Computed values

Within r²SCAN, KNa2Sc2TiSe6 [P31m] is found to have an atomic volume of 23 Å3/atom.
Fe5O8 [P43212] was studied in r²SCAN+U, where its atomic volume equals 11 Å3/atom.
LaGeO2(PO4) [P2/c] was studied in r²SCAN+rVV10, where its atomic volume equals 12 Å3/atom.
aluminum phosphate (AlPO4) [No. 14] was studied in r²SCAN, where its atomic volume equals 12 Å3/atom. Measurements on AlPO4 (P3221) find a volume of 12.88 Å³/atom (298 K, diffraction).